Calculated properties

[hybrid DFT (HSE06)] TlAsO3 (Pma2): calculated Eg (direct) = 4.72 eV, ρ_calc = 5.70 g/cc, energy above the lowest-energy combination of other phases = 81 meV/atom
[hybrid DFT (HSE06)] LiYW2O8 (I-4): calculated Eg (direct) = 5.42 eV
[hybrid DFT (HSE06)] Sr6Mg2(CO4)(BO3)4 (Fd-3): calculated Eg (direct) = 5.05 eV
[hybrid DFT (HSE06)] TlGe3TeBr5 (P3m1): calculated Eg (direct) = 0.65 eV
[hybrid DFT (HSE06)] BaPdF4 (I4/mcm): calculated Eg (direct) = 3.79 eV
[DFT (r2SCAN)] Sr2AgBiS4 (Cmmm): calculated Eg (direct) = 2.03 eV
[hybrid DFT (HSE06)] Ge6Si (R-3): calculated Eg (direct) = 1.35 eV
[hybrid DFT (HSE06)] Mg2Ga2Se5 (P-3m1): calculated Eg (direct) = 1.38 eV
[hybrid DFT (HSE06)] Rb3NaGe4 (Cmcm): calculated Eg (direct) = 1.87 eV
[DFT (r2SCAN)] Ra5Ba3Te8I8 (Cm): calculated Eg (direct) = 1.19 eV
[hybrid DFT (HSE06)] MgBrCl (P3m1): calculated Eg (direct) = 5.86 eV
[hybrid DFT (HSE06)] FeSnSe2 (Pmmn): calculated Eg (direct) = 0.63 eV
[hybrid DFT (HSE06)] Li3ClF6 (Cm): calculated Eg (direct) = 5.87 eV, ρ_calc = 2.46 g/cc
[DFT-PBE] Rb2KNaTe4 (P-6m2): calculated Eg (direct) = 0.26 eV
[hybrid DFT (HSE06)] CuAu-ordered Ga2SbAs (P-4m2): calculated Eg (direct) = 0.57 eV, ρ_calc = 5.40 g/cc, energy above the lowest-energy combination of other phases = 35 meV/atom [experiment: GaAs0.5Sb0.5 (alloy, F-43m): band gap 0.81 eV]
[hybrid DFT (HSE06)] RbKP3 (Fmmm): calculated Eg (direct) = 1.31 eV
[hybrid DFT (HSE06)] CaZnPCl (P6_3mc): calculated Eg (direct) = 3.00 eV, ρ_calc = 3.10 g/cc, energy above the lowest-energy combination of other phases = 102 meV/atom
[r2SCAN+U] NaMnF3 (R3c): calculated Eg (direct) = 4.02 eV
[hybrid DFT (HSE06)] Li2HF (R-3m): calculated Eg (direct) = 6.40 eV
[hybrid DFT (HSE06)] SbAsO4 (Pnma): calculated Eg (direct) = 4.76 eV, ρ_calc = 3.94 g/cc
[r2SCAN+rVV10] K2LiAlCl6 (Fm-3m): calculated Eg (direct) = 4.87 eV
[hybrid DFT (HSE06)] MoO3 (C2221): calculated Eg (direct) = 1.63 eV [experiment: MoO3 (orthorhombic alpha-MoO3, Pnma): smallest direct gap 3.2 eV (nanostructure, diffuse reflectance spectroscopy)]
[hybrid DFT (HSE06)] Lu2O2IBr (R-3m): calculated Eg (direct) = 3.09 eV
[hybrid DFT (HSE06)] CuInGe2P4 (I-42m): calculated Eg (direct) = 0.53 eV